We ran DFT-PBEsol on Rb4CrS4 (P-43m) and found that its density is 3.124 g/cm³, its mean distance to the nearest neighbour is 2.673 Å, its lattice constant a is 6.522 Å and its mean distance from the Cr site to its 4 nearest neighbours is 2.192 Å.
We ran DFT-PBEsol on BeZnSe2 (P3m1) and found that its density is 4.911 g/cm³, its mean distance to the nearest neighbour is 2.284 Å, its lattice constant a is 3.797 Å, its lattice constant c is 6.290 Å and its mean distance from the Se site to its 4 nearest neighbours is 2.340 Å.
We ran DFT-PBEsol on C36 NbCo₂ and found that its density is 9.539 g/cm³, its mean distance to the nearest neighbour is 2.476 Å, its lattice constant a is 4.701 Å, its lattice constant c is 15.34 Å and its mean distance from the Nb site to its 16 nearest neighbours is 2.785 Å. As measured, NbCo2 (P63/mmc) has a = 4.74, c = 15.46 Å (C36).
We ran DFT-PBE on In3GaAs4 (Pm) and found that its density is 5.270 g/cm³, its mean distance to the nearest neighbour is 2.588 Å, its lattice constant a is 7.054 Å, its lattice constant b is 4.287 Å, its lattice constant c is 7.438 Å and its β of the conventional cell is 90.01 °.
When HgCd₃S₂Te₂ (No. 156) is calculated with DFT-PBEsol, the density is 6.030 g/cm³, the mean distance to the nearest neighbour is 2.618 Å, the lattice constant a is 4.364 Å, the lattice constant c is 28.62 Å and the mean distance from the Cd site to its 4 nearest neighbours is 2.698 Å.
We ran PBE+D3(BJ) on WReSe₄ (No. 11) and found that its density is 9.395 g/cm³, its mean distance to the nearest neighbour is 2.521 Å, its lattice constant a is 5.893 Å, its lattice constant b is 3.275 Å, its lattice constant c is 12.63 Å and its β of the conventional cell is 95.85 °.
We ran DFT-r2SCAN on PbCaTi2O6 (P4/mmm) and found that its density is 6.149 g/cm³, its mean distance to the nearest neighbour is 2.098 Å, its lattice constant a is 3.897 Å, its lattice constant c is 7.805 Å and its mean distance from the Pb site to its 12 nearest neighbours is 2.797 Å.
When Li4Tl2CS (R-3m) is calculated with DFT-PBE, the density is 5.460 g/cm³, the mean distance to the nearest neighbour is 2.502 Å, the lattice constant a is 3.839 Å, the lattice constant c is 34.36 Å and the mean distance from the S site to its 8 nearest neighbours is 2.425 Å.
When cubic double perovskite Sr₂AlSbO₆ (+0.75% uniaxial strain parallel to [110]) is calculated with DFT-PBE, the density is 5.722 g/cm³, the mean distance to the nearest neighbour is 2.109 Å, the shortest distance from O to its first shell of neighbours is 1.924 Å, the longest distance from O to its first shell of neighbours is 2.000 Å and the mean transverse strain is -0.162 %.
We ran DFT-r2SCAN on VZrCN (No. 160) and found that its density is 6.555 g/cm³, its mean distance to the nearest neighbour is 2.162 Å, its lattice constant a is 3.120 Å, its lattice constant c is 15.17 Å and its mean distance from the V site to its 6 nearest neighbours is 2.140 Å.
We ran DFT-r2SCAN on CSi2O6 (C222) and found that its density is 2.635 g/cm³, its mean distance to the nearest neighbour is 1.475 Å, its lattice constant a is 4.878 Å, its lattice constant b is 8.100 Å, its lattice constant c is 5.237 Å and its mean distance from the C site to its 4 nearest neighbours is 1.372 Å.
We ran DFT-PBEsol on LiZnPO4 (I-4) and found that its density is 3.346 g/cm³, its mean distance to the nearest neighbour is 1.673 Å, its lattice constant a is 4.728 Å, its lattice constant c is 7.427 Å and its mean distance from the Zn site to its 4 nearest neighbours is 1.962 Å.
We ran DFT-PBEsol on NaSbO2 (R-3m) and found that its density is 5.178 g/cm³, its mean distance to the nearest neighbour is 2.386 Å, its lattice constant a is 3.417 Å, its lattice constant c is 16.82 Å and its mean distance from the Sb site to its 6 nearest neighbours is 2.351 Å.
When Fe₂PF (No. 166) is calculated with DFT-PBEsol (remark: doubtful: the cell's symmetry or starting geometry may have kept it from a lower structure), the density is 5.621 g/cm³, the mean distance to the nearest neighbour is 2.224 Å, the lattice constant a is 3.320 Å, the lattice constant c is 15.01 Å and the mean distance from the Fe site to its 6 nearest neighbours is 2.301 Å.
When TaNbP2 (Pc) (Pc order with 75% unlike pairs) is calculated with DFT-PBEsol, the density is 9.003 g/cm³ and the mean distance to the nearest neighbour is 2.512 Å.
We ran DFT-PBE on CaY (Pm-3m) (-2% uniaxial strain along [110]) and found that its density is 3.015 g/cm³, its mean distance to the nearest neighbour is 3.576 Å, its shortest distance from Ca to its first shell of neighbours is 3.576 Å, its longest distance from Ca to its first shell of neighbours is 3.600 Å and its mean transverse strain is 0.774 %.
When PdRuOs₄ (No. 67) is calculated with DFT-PBE, the density is 18.03 g/cm³, the mean distance to the nearest neighbour is 2.664 Å, the lattice constant a is 2.744 Å, the lattice constant b is 4.619 Å, the lattice constant c is 28.15 Å and the mean distance from the Os site to its 14 nearest neighbours is 2.868 Å.
When orthorhombic LaGaO₃ (No. 62) is calculated with DFT-PBE, the density is 6.949 g/cm³, the mean distance to the nearest neighbour is 2.094 Å, the lattice constant a is 5.595 Å, the lattice constant b is 7.883 Å, the lattice constant c is 5.561 Å and the mean distance from the Ga site to its 6 nearest neighbours is 2.018 Å. Experimentally, LaGaO3 (Pnma) has a density of 7.208 g/cm³ (perovskite, from unit-cell volume) and a = 3.875 Å (perovskite, on the paper's own axes).
We ran DFT-PBEsol on Te₃MoO₁₂ (No. 123) and found that its density is 5.146 g/cm³, its mean distance to the nearest neighbour is 1.888 Å, its lattice constant a is 5.349 Å, its lattice constant c is 7.564 Å and its mean distance from the Te site to its 5 nearest neighbours is 1.893 Å.
We ran DFT-r2SCAN on ZrGeSiO₆ (No. 3) and found that its density is 2.918 g/cm³, its mean distance to the nearest neighbour is 1.693 Å, its lattice constant a is 5.313 Å, its lattice constant b is 6.123 Å, its lattice constant c is 5.650 Å and its β of the conventional cell is 117.0 °.
We ran DFT-PBE on InBi (No. 216) and found that its density is 6.677 g/cm³, its mean distance to the nearest neighbour is 2.968 Å, its lattice constant a is 6.855 Å and its shortest distance from Bi to another atom is 2.968 Å.
When Li2PdGa (F-43m) is calculated with DFT-PBEsol, the density is 5.742 g/cm³, the mean distance to the nearest neighbour is 2.613 Å, the lattice constant a is 6.035 Å and the mean distance from the Pd site to its 8 nearest neighbours is 2.613 Å.
When GaAlBAs₃ (No. 156) is calculated with DFT-PBE, the density is 4.516 g/cm³, the mean distance to the nearest neighbour is 2.290 Å, the lattice constant a is 3.829 Å, the lattice constant c is 19.24 Å and the mean distance from the As site to its first shell of neighbours is 2.355 Å.
When B2 AgSc (No. 221) is calculated with DFT-PBE, the density is 6.267 g/cm³, the mean distance to the nearest neighbour is 2.974 Å, the lattice constant a is 3.434 Å and the mean distance from the Sc site to its 8 nearest neighbours is 2.974 Å. Measurements on it find a = 3.412 Å (experimental lattice constant quoted from earlier work).
When BaSrRuHfO₆ (No. 216) is calculated with DFT-PBE, the density is 7.335 g/cm³, the mean distance to the nearest neighbour is 2.188 Å, the lattice constant a is 8.162 Å and the mean distance from the Hf site to its 6 nearest neighbours is 2.077 Å.
We ran DFT-PBEsol on TiCo₂Be (No. 225) (+1.5% (110) biaxial strain) and found that its density is 6.793 g/cm³, its mean distance to the nearest neighbour is 2.380 Å, its shortest distance from Co to its first shell of neighbours is 2.378 Å, its longest distance from Co to its first shell of neighbours is 2.428 Å and its strain normal to the (110) plane is -1.128 %.
We ran DFT-PBE on Hg₈S₂Se₃Te₃ (No. 6) and found that its density is 7.407 g/cm³, its mean distance to the nearest neighbour is 2.697 Å, its lattice constant a is 7.789 Å, its lattice constant b is 4.483 Å, its lattice constant c is 14.69 Å and its β of the conventional cell is 90.03 °.
When CoFe (No. 74) is calculated with DFT-PBEsol, the density is 8.943 g/cm³, the mean distance to the nearest neighbour is 2.461 Å, the lattice constant a is 4.922 Å, the lattice constant b is 7.039 Å and the lattice constant c is 4.921 Å. Experimentally, CoFe (phase not stated) has a density of 8031 kg/m³.
We ran DFT-PBEsol on Sn₂GeSiN₄ (No. 26) and found that its density is 6.216 g/cm³, its mean distance to the nearest neighbour is 1.903 Å, its lattice constant a is 5.552 Å, its lattice constant b is 7.588 Å, its lattice constant c is 4.998 Å and its mean distance from the Sn site to its 4 nearest neighbours is 2.440 Å.
When CaMgRb₂F₆ (No. 225) (-0.5% uniaxial strain parallel to [001]) is calculated with DFT-PBE, the density is 3.634 g/cm³, the mean distance to the nearest neighbour is 2.260 Å, the shortest distance from F to its first shell of neighbours is 2.028 Å, the longest distance from F to its first shell of neighbours is 2.273 Å and the mean transverse strain is 0.116 %.
We ran PBE+D3(BJ) on Al₄TeSe₂S (No. 156) and found that its density is 3.515 g/cm³, its mean distance to the nearest neighbour is 2.474 Å, its lattice constant a is 3.773 Å and its mean distance from the Al site to its 4 nearest neighbours is 2.499 Å.
We ran PBE+D3(BJ) on CuGaCl₄ (No. 10) and found that its density is 3.599 g/cm³, its mean distance to the nearest neighbour is 2.396 Å, its lattice constant a is 5.758 Å, its lattice constant b is 3.553 Å, its lattice constant c is 6.203 Å and its β of the conventional cell is 90.38 °.